According to PET-OMATPES (a learned potential that was trained on r²SCAN), at its own relaxed structure and not DFT's, Au3Y (space group Pmmn) has an E_f of -0.77 eV atom⁻¹.

Measurements on OsSe2 (Pa-3) find a formation enthalpy of -136 kJ/mol, or -0.4698 eV/atom (powder, 298 K, torsion effusion decomposition pressures). At the rVV10 level, pyrite-type osmium diselenide shows an E_f of -0.12 eV atom⁻¹.

According to LAK, Al20V2La (space group Fd-3m) has an E_f of -0.21 eV atom⁻¹.

Experimentally, InF3 (R-3c) has a formation enthalpy of -1189.9 kJ/mol (298 K). According to rev-vdW-DF2, indium(III) fluoride (space group R-3c) has an E_f of -2.57 eV atom⁻¹.